First-principles data

[HSE06] VCu in P4/nmm, at 16 GPa: softest optical mode frequency at q = 0 (negative if unstable) = 122.1 cm-1
[r²SCAN] Sb3GaN2As2 in Amm2: softest optical mode frequency at q = 0 (negative if unstable) = -155.3 cm-1
[PBEsol] ordered Ta₀.₅Nb₀.₅RhPtZn in C222: softest optical mode frequency at q = 0 (negative if unstable) = 83.79 cm-1
[LDA] Be3N2 in P63/mmc, +2.4% biaxial strain in the (0001) plane: softest optical mode frequency at q = 0 (negative if unstable) = 174.3 cm-1
[PET-OMat-S (machine-learned potential)] DyZr₂N₃ in P3̄m1: softest optical mode frequency at q = 0 (negative if unstable) = 117.8 cm-1
[PET-OMAD-S (machine-learned potential)] HfNbZn₂ in Fm3̄m: softest optical mode frequency at q = 0 (negative if unstable) = 159.8 cm-1
[PBEsol] aluminium diboride (AlB₂) in P6/mmm, uniaxial [112̄0] strain of +1.2%: softest optical mode frequency at q = 0 (negative if unstable) = 285.1 cm-1
[HISS] AgInSn2 in P4/mmm, +4.5% shear strain between [100] and [001]: softest optical mode frequency at q = 0 (negative if unstable) = 23.15 cm-1
[HISS+SOC] ScAuS₂ in P3m1: softest optical mode frequency at q = 0 (negative if unstable) = -82.61 cm-1
[r²SCAN] K2NiF4-type distrontium titanate, shear strain of +2.25% between the [001] and [110] directions: softest optical mode frequency at q = 0 (negative if unstable) = 118.3 cm-1, κl,avg (300 K) = 6.299 W/(m K), 300 K lattice thermal conductivity (LTC) transverse to the c axis = 6.807 W/(m K), κph ∥ c at room temperature = 5.282 W/(m K), orientation-averaged phonon thermal conductivity at room temperature for isotopically pure material = 6.322 W/(m K) [experimental value: Sr2TiO4 (I4/mmm): thermal conductivity = 2.9 W/(m K) (film, 200 nm, along c, 295 K, time-domain thermoreflectance)]
[PBEsol] tetragonal barium titanium oxide in P4mm, -0.8% biaxial strain parallel to (110): softest optical mode frequency at q = 0 (negative if unstable) = -108.1 cm-1, orientationally averaged electronic relative permittivity εr,∞ = 6.301, n∞ (orientational average) = 2.510 [experimental value: unstrained BaTiO3 (P4mm): electronic permittivity = 5.76 (square of refractive index), refractive index = 2.4 (average)]
[PET-OMAD-S (machine-learned potential)] anatase (titanium(IV) oxide), uniaxial ε_[001] = +1.6%, ε⊥ = 0: softest optical mode frequency at q = 0 (negative if unstable) = 120.3 cm-1
[MACE-MPA-0 (machine-learned potential)] YZrCu in P4/nmm: softest optical mode frequency at q = 0 (negative if unstable) = 65.79 cm-1
[HSE06] Ti₄ZnInO₂ in P6̄m2: softest optical mode frequency at q = 0 (negative if unstable) = 72.95 cm-1
[PET-OMAD-S (machine-learned potential)] FeNi₃Al₄ in P4/mmm, +1.2% biaxial strain parallel to (100): softest optical mode frequency at q = 0 (negative if unstable) = 118.2 cm-1
[HSE06] SnZnSeTe in Pm: softest optical mode frequency at q = 0 (negative if unstable) = 40.25 cm-1
[HSE06] HfZrTa2Ge2 in I4mm: softest optical mode frequency at q = 0 (negative if unstable) = 103.3 cm-1
[PBEsol] CdIn4P4Se in R3m: softest optical mode frequency at q = 0 (negative if unstable) = 31.56 cm-1
[PBEsol] HfIr in P4/mmm: softest optical mode frequency at q = 0 (negative if unstable) = 128.7 cm-1
[PBEsol] NbZrTa₂Si₂ in Fmm2: softest optical mode frequency at q = 0 (negative if unstable) = 115.2 cm-1, electron-phonon coupling strength λ = 0.431, conduction-electron mean free path at room temperature = 4.564 nm
[MEAM (force field)] L12 Pt₃Al, ε_biax = +1.6% in the (110) plane, all other strains zero: softest optical mode frequency at q = 0 (negative if unstable) = 117.0 cm-1
[SevenNet-0 (machine-learned potential)] SrSWO₆ in P3: softest optical mode frequency at q = 0 (negative if unstable) = 61.94 cm-1
[PET-OMat-S (machine-learned potential)] YPdRhGe₂ in I4̄m2: softest optical mode frequency at q = 0 (negative if unstable) = 106.8 cm-1
[PBEsol] ZrNbWPd in Immm, uniaxial [010] strain of +2%: softest optical mode frequency at q = 0 (negative if unstable) = 47.70 cm-1